Simulation summary

Formula, Symmetry, Theory, Remark, Result, lab value
orthorhombic Cs1 H4 O5 Sb1, I222, HSE06, without LO-TO splitting, highest zone-center phonon frequency 3556 cm-1, -
orthorhombic Bi1 Mo1 O6 Y1, Pca21, r2SCAN, -, volume 13.8 Å³/atom, -
OsSbP, Pmn21, r2SCAN+rVV10, -, volume 17.9 Å³/atom, -
orthorhombic I1 In1 O1, Pmmn, HSE06, -, calculated least direct gap 2.37 eV, -
rhombohedral Au1 F6 K1, R-3, r2SCAN, -, formation energy -1.70 eV/atom, -
orthorhombic Ge1 La1 Pd1, Pnma, r2SCAN, -, net magnetic moment 0.00 μB/atom, -
monoclinic I4 In3 Tl1, Pm, HSE06, -, calculated band gap 1.78 eV, -
orthorhombic Ba1 Ge1 Mg1, Pnma, r2SCAN, -, volume 28.6 Å³/atom, Ba1 Ge1 Mg1 (P4/nmm): volume = 28.42 Å³/atom (diffraction)